{"compound": "HfGa4", "space_group": "P4/mmm", "method": "DFT-PBE", "mass density [g/cc]": 8.45, "energy relative to the most stable decomposition products [meV per atom]": 23, "atomization energy per atom [eV per atom]": 3.66, "N(EF) [per eV per atom]": 0.36}
{"compound": "MgV2O5", "space_group": "Cmcm", "method": "r²SCAN+U", "largest atomic magnetic moment [μ_B]": 0.70, "magnetization [T]": 0.00, "FM stabilisation energy against the most favourable competing order [meV per magnetic atom]": -3}
{"compound": "magnesium hexafluorosilicate", "space_group": "P312", "system": "start: r²SCAN", "method": "GW (G0W0 from r²SCAN)", "calculated bandgap [eV]": 13.58}
{"compound": "PbBiO2I2", "space_group": "P4/mmm", "method": "DFT-HSE06", "calculated smallest direct gap [eV]": 1.28}
{"compound": "TlFeO₂", "space_group": "R3̄c", "system": "transition: Néel", "method": "r²SCAN+U fit to orders", "Curie-Weiss temperature from energy mapping [K]": -1299, "magnon bandwidth from energy mapping [meV]": 126, "magnon speed from a fit to the energies of magnetic configurations [km/s]": 43.8}
{"compound": "Sr4ZnTiOs2O12", "space_group": "P-1", "method": "r²SCAN+U", "ΔHf [eV per atom]": -2.55}
{"compound": "PmHg₇", "space_group": "Fm3̄m", "method": "DFT-r2SCAN", "remark": "4f moments left out", "magnetic moment per atom [μB/atom]": 0.00}
{"compound": "LuAsTe", "space_group": "Pnma", "method": "DFT-r2SCAN", "ΔHf [eV per atom]": -1.21}
{"compound": "LiZrIrSn", "space_group": "F-43m", "method": "DFT-PBE", "calculated smallest direct gap [eV]": 1.93}
{"compound": "NaTl₂BiF₆", "space_group": "C2/c", "method": "r²SCAN+rVV10", "calculated smallest direct gap [eV]": 4.49}
{"compound": "RaBa₃Ta₂O₉", "space_group": "P3̄m1", "method": "DFT-HSE06", "ΔHf [eV per atom]": -2.98}
{"compound": "PaPtP", "space_group": "P-6m2", "method": "DFT-r2SCAN", "volume per atom [Å3/atom]": 19.0}
{"compound": "UPtGe", "space_group": "R3m", "method": "DFT-r2SCAN", "mass density [g/cc]": 12.42, "atomization energy per atom [eV per atom]": 5.69, "N(EF) [per eV per atom]": 0.774}
{"compound": "Fe₂CoSi", "space_group": "R3̄m", "method": "DFT-r2SCAN", "largest atomic magnetic moment [μ_B]": 2.90, "magnetization [T]": 1.50, "Fermi-level spin polarization magnitude [%]": 39, "FM stabilisation energy against the most favourable competing order [meV per magnetic atom]": 131.1, "measured": "Fe2CoSi (F-43m): saturation moment per atom = 1.22 μB (polycrystal, 5 K, SQUID magnetometry at 5 T)"}
{"compound": "HfNiGe", "space_group": "Pnma", "system": "compare: structure", "method": "RPBE against the same structure", "RPBE energy above the lower-energy polymorph in the attempt's report [meV per atom]": 1}
{"compound": "Bi₂Te₂Se", "space_group": "P3̄m1", "method": "r²SCAN+D4", "magnetic moment per atom [μB/atom]": 0.00}
{"compound": "BaCuP", "space_group": "P2₁3", "method": "r²SCAN+rVV10", "magnetic moment per atom [μB/atom]": 0.00}
{"compound": "RaHfF₆", "space_group": "Fm3̄m", "method": "PBE0", "volume per atom [Å3/atom]": 25.7}
{"compound": "Cs34Sr7S24", "space_group": "P1", "method": "DFT-r2SCAN", "volume per atom [Å3/atom]": 42.0}
{"compound": "Lu2Co3Si5", "space_group": "C2/c", "method": "DFT-r2SCAN", "mass density [g/cc]": 7.87, "energy relative to the most stable decomposition products [meV per atom]": -24, "atomization energy per atom [eV per atom]": 5.31, "N(EF) [per eV per atom]": 0.30}
{"compound": "YAlB₄", "space_group": "Pbam", "method": "DFT-r2SCAN", "shear modulus [GPa]": 160, "Young's modulus (Y) [GPa]": 371}
{"compound": "Rb₂Os₂Mo₆O₂₇", "space_group": "R3̄", "method": "r²SCAN+U", "mass density [g/cc]": 3.70, "energy relative to the most stable decomposition products [meV per atom]": 19}
{"compound": "NbFeB", "space_group": "P6̄2m", "method": "DFT-r2SCAN", "energy lowering from the most stable collinear to a non-collinear spin structure [meV per magnetic atom]": 16.4, "energy lowering due to spin noncollinearity with the structure frozen [meV per magnetic atom]": 16.5, "E(lowest coplanar or collinear) − E(noncoplanar) [meV per magnetic atom]": 0.0, "energy lowering from the trial's own spin structure to the most stable one found, whether collinear or non-collinear [meV per magnetic atom]": 19.5, "relative spin angle θ for the closest neighbors that are not collinear [deg]": 120, "net magnetization per magnetic atom after relaxation of the spin directions [μ_B]": 0.00}
{"compound": "CsMgH3", "space_group": "Pm-3m", "system": "start: HSE06", "method": "GW (G0W0 from HSE06)", "calculated bandgap [eV]": 4.33}